First-principles data

compound  space group  case  functional  remark  ΔEf [eV/atom]  measured
InSe  I4/mcm, #140  -  PBEsol  -  -0.41  InSe (R3m): formation enthalpy -118 kJ/mol (at 298 K)
Ta2SeS  P-6m2, #187  -  r²SCAN+D3(BJ)-ATM  -  -0.63  -
MgGaAlS4  -  free-standing 2D crystal  PET-OMAD-S (machine-learned potential)  -  -0.89  -
NbWCaKO6  F-43m, #216  -  TPSS  -  -2.42  -
MnRb3Ge2O7  C2/c, #15  -  PBE+U  -  -2.06  -
Ni5Ti2Li5O12  C2, #5  -  PBE+U  -  -2.14  -
SnPbP2  P3m1, #156  -  RPBE+D3  -  0.03  -
Ni4CdMgO8  I-4m2, #119  -  PBE  -  -1.08  -
SnVSe4  -  free-standing 2D crystal  PBEsol  -  -0.43  -
IrTe2  P-3m1  -  rev-vdW-DF2  -  -0.13  -
Ti2TaVSi4  Pmm2  -  revPBE  doubtful: it includes the strain energy of another functional's geometry  -0.36  -
Ag3LaBa2O6  P4/mmm, #123  -  PW91  doubtful: it includes the strain energy of another functional's geometry  -1.62  -
W2MoReS8  P3m1  -  SevenNet-l3i5 (machine-learned potential)  doubtful: it includes the strain energy of another functional's geometry  -0.69  -
Sn4GeSi7  Pm, #6  -  PET-OMAD-S (machine-learned potential)  -  0.10  -
TiVSi2  Cmmm, #65  -  r2SCAN  -  -0.41  -
RuTa  R-3m, #166  -  rev-vdW-DF2  doubtful: it includes the strain energy of another functional's geometry  -0.03  -
NiPtSe2  R3m, #160  -  LDA  -  -0.25  -
Al2GaNAs2  P3m1, #156  -  PBE  -  -0.28  -
W2TiVO8  Cmm2  -  r2SCAN  -  -2.51  -
SnGe3Te4  C2/m, #12  -  LAK  doubtful: it includes the strain energy of another functional's geometry  0.07  -
zinc-blende SnGe  -  -  WC  -  0.02  -
Sr3P4  Fdd2, #43  -  PBEsol  -  -1.00  -
In2Ga5P7  R3m  -  PBE  doubtful: it includes the strain energy of another functional's geometry  -0.34  -
WNb2Ta2C5  R-3m, #166  -  PET-MAD-S 1.6 (machine-learned potential)  -  -0.53  -
Hg5SeTe4  Imm2, #44  -  r2SCAN  -  -0.20  -
GaAl2As2P  P3m1  -  PBEsol+D3(BJ)  doubtful: it includes the strain energy of another functional's geometry  -0.37  -
Cr2Si2O7  C2/m, #12  -  PBE+U  -  -2.78  -
AlInP2  P3m1, #156  -  PET-OMat-S (machine-learned potential)  -  -0.40  -
CuH2  P42/mnm, #136  -  PBEsol  -  0.21  -
NiCo2Fe  Pmm2, #25  -  PET-OMat-S (machine-learned potential)  -  -0.01  -
InFe2La2  P4/mbm, #127  -  PBE  -  -0.07  -
CdCl2  P-3m1, #164  -  LDA  -  -1.50  CdCl2 (C19, R-3m): formation enthalpy -389 kJ/mol, or -1.34 eV/atom (298 K)